We ran r2SCAN meta-GGA on Ti2NbCr3Ge3 (Amm2) and found that its elastic shear modulus is 90 GPa and its Young's modulus is 222 GPa.
When Ni2ScO3 (P2_1/m) is calculated with r²SCAN+U, the elastic shear modulus is 53 GPa and the Young's modulus is 144 GPa.
We ran r2SCAN meta-GGA on TeSeO4 (Ima2) and found that its elastic shear modulus is 22 GPa and its Young's modulus is 55 GPa.
When TiV2Al (I4/mmm) is calculated with DFT (PBEsol), the elastic shear modulus is 38.5 GPa and the Young's modulus is 107 GPa.
When TiFeCoSi (F-43m) is calculated with r2SCAN meta-GGA, the elastic shear modulus is 128 GPa and the Young's modulus is 319 GPa.
When TiMn2 (R-3m) is calculated with r2SCAN meta-GGA, the elastic shear modulus is 93 GPa and the Young's modulus is 193 GPa. As measured, TiMn2 (P63/mmc) has a Young's modulus of 217 GPa (micro-indentation at room temperature).
When Cs4AgAu3 (Im-3m) is calculated with r2SCAN meta-GGA, the elastic shear modulus is 7 GPa and the Young's modulus is 18 GPa.
When MgTi(BO3)2 (R-3) is calculated with r2SCAN meta-GGA, the elastic shear modulus is 95 GPa and the Young's modulus is 238 GPa.
When Nb2SiO (P4/mmm) is calculated with r2SCAN meta-GGA, the elastic shear modulus is 109 GPa and the Young's modulus is 273 GPa.
When Co7Pt2B (Cmcm) is calculated with r2SCAN meta-GGA, the elastic shear modulus is 80 GPa and the Young's modulus is 212 GPa.
We ran r2SCAN meta-GGA on ZnAl2Se4 (zinc aluminum selenide) (P-42c) and found that its elastic shear modulus is 13 GPa and its Young's modulus is 31 GPa.
When Mg2CdTe3 (Cc) is calculated with r²SCAN+rVV10, the elastic shear modulus is 13 GPa and the Young's modulus is 36 GPa.
We ran r²SCAN+U on Mn2Fe8O5(PO4)5 (C2/c) and found that its elastic shear modulus is 61 GPa and its Young's modulus is 163 GPa.
We ran r2SCAN meta-GGA on CrAl3 (I4/mmm) and found that its elastic shear modulus is 89.7 GPa and its Young's modulus is 208 GPa.
When Sc2MgFe (I4/mmm) is calculated with r2SCAN meta-GGA, the elastic shear modulus is 28 GPa and the Young's modulus is 72 GPa.
When Co9Al (P4/m) is calculated with r2SCAN meta-GGA, the elastic shear modulus is 101 GPa and the Young's modulus is 258 GPa.
We ran r2SCAN meta-GGA on Zr2CN (R-3m) and found that its elastic shear modulus is 180.5 GPa and its Young's modulus is 436 GPa.
When Ba2Fe3PdAs4 (Ibam) is calculated with r2SCAN meta-GGA, the elastic shear modulus is 31 GPa and the Young's modulus is 79 GPa.
When Sc2MnAlB2 (Cm) is calculated with r2SCAN meta-GGA, the elastic shear modulus is 66 GPa and the Young's modulus is 161 GPa.
We ran r²SCAN+rVV10 on BaSn2As2 (P6_3/mmc) and found that its elastic shear modulus is 31 GPa and its Young's modulus is 75 GPa.
We ran r2SCAN meta-GGA on Mn4Pt2Si (Pmmm) and found that its elastic shear modulus is 64 GPa and its Young's modulus is 164 GPa.
When Nb2BN (Cmcm) is calculated with r2SCAN meta-GGA, the elastic shear modulus is 187.4 GPa and the Young's modulus is 465 GPa.
When CrPdGe (P-62m) is calculated with r2SCAN meta-GGA, the elastic shear modulus is 54 GPa and the Young's modulus is 144 GPa.
We ran r²SCAN+U on ZnGaMoO4 (R3m) and found that its elastic shear modulus is 59 GPa and its Young's modulus is 159 GPa.
When InSnSb (I-4m2) is calculated with r²SCAN+rVV10, the elastic shear modulus is 17 GPa and the Young's modulus is 46 GPa.
When HfWO4 (P2_1/c) is calculated with r2SCAN meta-GGA, the elastic shear modulus is 106 GPa and the Young's modulus is 275 GPa.
We ran r2SCAN meta-GGA on CaReO3 (Pnma) and found that its elastic shear modulus is 84 GPa and its Young's modulus is 221 GPa.
When ScHf7NiPd9Sn8 (R3m) is calculated with r2SCAN meta-GGA, the elastic shear modulus is 47 GPa and the Young's modulus is 126 GPa.
We ran r2SCAN meta-GGA on NbRu6Ga5 (Cmmm) and found that its elastic shear modulus is 106 GPa and its Young's modulus is 277 GPa.
When Fe17O24 (Cm) is calculated with r²SCAN+U, the elastic shear modulus is 66 GPa and the Young's modulus is 175 GPa.
We ran DFT (PBEsol) on TiMn2GaC2 (P6_3/mmc) and found that its elastic shear modulus is 113 GPa and its Young's modulus is 286 GPa.
When NiPd5In2 (I4mm) is calculated with r2SCAN meta-GGA, the elastic shear modulus is 56 GPa and the Young's modulus is 151 GPa.